sodium aurate in #63 by HSE06 → computed least direct gap 3.37 eV
Cs<sub>2</sub>CaF<sub>4</sub> in #139 by HSE06 → computed least direct gap 8.47 eV
Li<sub>3</sub>IBr<sub>2</sub> in #36 by HSE06 → computed least direct gap 5.60 eV
pyrite-type MgSe2 in Pa-3 by HSE06 → computed least direct gap 2.87 eV
Cs<sub>2</sub>TeS<sub>2</sub> in #36 by HSE06 → computed least direct gap 2.10 eV, computed band gap with spin-orbit coupling 2.06 eV
KAu3S2 in P-3m1 by HSE06 → computed least direct gap 2.59 eV
metaboric acid in #9 by HSE06 → computed least direct gap 9.46 eV
Cu<sub>2</sub>HgTeI<sub>2</sub> in #36 by HSE06 → computed least direct gap 2.01 eV
Hg2Ta2O7 in Imma by HSE06 → computed least direct gap 2.01 eV, computed band gap with spin-orbit coupling 1.98 eV; vs expt.: Hg2Ta2O7 (Fd-3m): band gap = 1.8 eV
Ba<sub>2</sub>MgH<sub>6</sub> in #164 by HSE06 → computed least direct gap 3.97 eV
chalcopyrite copper gallium telluride in #122 by HSE06 → computed least direct gap 1.39 eV; vs expt.: band gap = 1.24 eV (chalcopyrite)
K3AuO in Pm-3m by HSE06 → computed least direct gap 1.52 eV
CsZnInF<sub>6</sub> in #74 by HSE06 → computed least direct gap 5.45 eV
NbS<sub>2</sub>I<sub>2</sub> in #12 by HSE06 → computed least direct gap 2.30 eV
In<sub>3</sub>OBr in #160 by r²SCAN → computed least direct gap 1.20 eV
Ca<sub>3</sub>Ti<sub>2</sub>O<sub>7</sub> in #36 by HSE06 → computed least direct gap 4.10 eV; vs expt.: band gap = 3.94 eV (single crystal, 300 K, optical absorption)
RbMgHF2 in P4/mmm by HSE06 → computed least direct gap 7.15 eV
ThZr(CN<sub>2</sub>)N<sub>2</sub> in #160 by HSE06 → computed least direct gap 2.57 eV
CaLa2O4 in Fd-3m by HSE06 → computed least direct gap 5.35 eV
RbCrSnS4 in Pm by HSE06 → computed least direct gap 2.38 eV
GaPH<sub>2</sub>Br<sub>2</sub> in #44 by HSE06 → computed least direct gap 3.72 eV
delafossite LaCuO<sub>2</sub> in #166 by HSE06 → computed least direct gap 3.97 eV, density 5.38 g/cm³, energy above competing phases -38 meV/atom
KSnGeH in #156 by HSE06 → computed least direct gap 0.98 eV, density 3.75 g/cm³, energy above competing phases 3 meV/atom
stannous fluoride in #60 by r2SCAN+rVV10 → computed least direct gap 3.21 eV
sodium tetrabromoaluminate in #19 by HSE06 → computed least direct gap 5.40 eV
Cs<sub>2</sub>CdTiSe<sub>4</sub> in #70 by HSE06 → computed least direct gap 3.10 eV
RbNaCd2Sb2 in P-3m1 by HSE06 → computed least direct gap 0.40 eV
Cu<sub>2</sub>AlRhO<sub>4</sub> in #12 by HSE06 → computed least direct gap 3.09 eV
Mg<sub>2</sub>BiI in #166 by HSE06 → computed least direct gap 1.39 eV
InBP<sub>2</sub>O<sub>8</sub> in #82 by HSE06 → computed least direct gap 5.96 eV
Ra<sub>2</sub>SrF<sub>6</sub> in #189 by HSE06 → computed least direct gap 8.05 eV, density 6.79 g/cm³, energy above competing phases 62 meV/atom
Hg<sub>6</sub>Si<sub>2</sub>O<sub>7</sub> in #12 by HSE06 → computed least direct gap 2.76 eV